With r²SCAN, we obtain for Ru3WMo4 (space group #123) a V/N of 15 Å³/atom.
Calculations on Pt2BaAs (space group #122) (at 1.5 GPa) with HISS yield a V/N of 27 Å³/atom.
Calculations on fluorite-type NiSi2 with HSE yield a V/N of 13 Å³/atom. When it is measured, the volume is 13.17 Å³/atom (diffraction).
With revPBE0, we obtain for RhHgTlI6 (space group #149) a V/N of 43 Å³/atom.
With r2SCAN+D3(BJ), we obtain for Sn2Cu2Ca (space group #12) (-1.5% uniaxial strain along [001]) a V/N of 21 Å³/atom.
With r²SCAN, we obtain for GaSc2Y2N5 (space group #71) a V/N of 13 Å³/atom.
Calculations on Sr2SeF2 (space group #139) with vdW-DF-cx yield a V/N of 20 Å³/atom.
Calculations on WO2F2 (space group #26) with LDA yield a V/N of 18 Å³/atom.